DFT results

We ran AM05 on Ni2 P2 Y1 (I4/mmm, No. 139) and found that its N(E) within ~0.2 eV of EF is 0.295 states/eV per atom.
We ran DFT-LDA on C2 V1 W1 (P-6m2, No. 187) and found that its N(E) within ~0.2 eV of EF is 0.509 states/eV per atom and its average Fermi velocity is 4.714 10⁵ m/s.
When Ga2 La1 (P6/mmm, No. 191) is calculated with SCAN, the N(E) within ~0.2 eV of EF is 0.474 states/eV per atom and the average Fermi velocity is 5.256 10⁵ m/s.
When rock-salt ZrN (Fm-3m) (-2.25% biaxial strain in the (001) plane, other dimensions held) is calculated with DFT (PBE), the N(E) within ~0.2 eV of EF is 0.321 states/eV per atom, the average Fermi velocity is 10.35 10⁵ m/s, the isotropically averaged Drude plasma energy is 9.041 eV, the ab-plane unscreened plasma frequency is 9.119 eV, the unscreened plasma frequency along c is 8.883 eV and the directionally averaged resistivity–mean free path product is 6.464 10⁻¹⁶ Ω m². In the lab, ZrN (Fm-3m) shows a plasma energy of 8.08 eV (film, Drude-Lorentz fit to a published dielectric function), a plasma energy of 8.07 eV (film, 295 K, Drude-Lorentz fit to published optical spectra) and a plasma energy of 7.35 eV (film, 295 K, Drude-Lorentz fit to published optical spectra).
We ran vdW-DF-cx on gamma-TiAl (P4/mmm) (at 8 GPa) and found that its N(E) within ~0.2 eV of EF is 0.873 states/eV per atom, its average Fermi velocity is 3.787 10⁵ m/s, its isotropically averaged Drude plasma energy is 5.113 eV, its ab-plane unscreened plasma frequency is 5.291 eV, its unscreened plasma frequency along c is 4.737 eV and its directionally averaged resistivity–mean free path product is 8.284 10⁻¹⁶ Ω m².
When AlB2-type TaB2 (P6/mmm, No. 191) is calculated with DFT-LDA, the N(E) within ~0.2 eV of EF is 0.311 states/eV per atom, the average Fermi velocity is 9.199 10⁵ m/s, the VRH shear modulus G is 227.0 GPa, the Young's modulus (Voigt–Reuss–Hill average) is 554.9 GPa, the elastic constant C11 is 657.6 GPa and the elastic constant C12 is 152.9 GPa. Experimentally, it has a shear modulus of 228 GPa (powder) and a Young's modulus of 550 GPa.
When hcp Cd (shear strain of +1.5% between the [0001] and [11-20] directions) is calculated with r2SCAN meta-GGA, the N(E) within ~0.2 eV of EF is 0.224 states/eV per atom, the average Fermi velocity is 13.90 10⁵ m/s, the isotropically averaged Drude plasma energy is 7.887 eV, the directionally averaged resistivity–mean free path product is 12.55 10⁻¹⁶ Ω m², the E_strain is 0.157 meV atom⁻¹ and the stress in shear is 0.196 GPa.
We ran LDA (VWN) on Zr2TaC3 (P-3m1) and found that its N(E) within ~0.2 eV of EF is 0.256 states/eV per atom.
When bcc Ta is calculated with DFT (PBEsol), the N(E) within ~0.2 eV of EF is 1.306 states/eV per atom, the average Fermi velocity is 6.127 10⁵ m/s, the VRH shear modulus G is 70.37 GPa, the Young's modulus (Voigt–Reuss–Hill average) is 189.8 GPa, the elastic constant C11 is 291.1 GPa and the elastic constant C12 is 168.5 GPa. Experimentally, Ta (Im-3m) has a shear modulus of 68.9 GPa, a Young's modulus of 180 GPa (bcc), a C11 of 260.2 GPa (bcc, 298 K) and a C12 of 161 GPa (bcc, single crystal, 298 K).
When PdF2 (P42/mnm) (on the lattice of ZnF2) is calculated with DFT (PBEsol), the N(E) within ~0.2 eV of EF is 0.685 states/eV per atom.
We ran r2SCAN meta-GGA on Mo1 Nb2 (P-3m1, No. 164) and found that its N(E) within ~0.2 eV of EF is 0.872 states/eV per atom, its average Fermi velocity is 5.602 10⁵ m/s, its VRH shear modulus G is 54.61 GPa, its Young's modulus (Voigt–Reuss–Hill average) is 150.2 GPa, its elastic constant C11 is 282.4 GPa and its elastic constant C12 is 161.2 GPa.
We ran DFT (PBEsol) on TaMoN (P3m1) and found that its N(E) within ~0.2 eV of EF is 0.605 states/eV per atom, its average Fermi velocity is 5.630 10⁵ m/s, its VRH shear modulus G is 102.9 GPa, its Young's modulus (Voigt–Reuss–Hill average) is 275.3 GPa, its elastic constant C11 is 411.6 GPa and its elastic constant C12 is 149.2 GPa.
When β-tin Si (I41/amd, No. 141) is calculated with vdW-DF-cx, the N(E) within ~0.2 eV of EF is 0.359 states/eV per atom, the average Fermi velocity is 12.59 10⁵ m/s and the relative energy (diamond lattice taken as zero) is 219.0 meV atom⁻¹.
When Al2 As1 P1 (R-3m, No. 166) is calculated with DFT (PBE), the N(E) within ~0.2 eV of EF is 0.312 states/eV per atom and the average Fermi velocity is 7.143 10⁵ m/s.
When HfZrNb2N4 (Cmmm) is calculated with DFT (PBEsol), the N(E) within ~0.2 eV of EF is 0.426 states/eV per atom.
When NbTiCN (P3m1) (on the lattice of NbMoCN) is calculated with AM05, the N(E) within ~0.2 eV of EF is 0.605 states/eV per atom and the average Fermi velocity is 3.145 10⁵ m/s.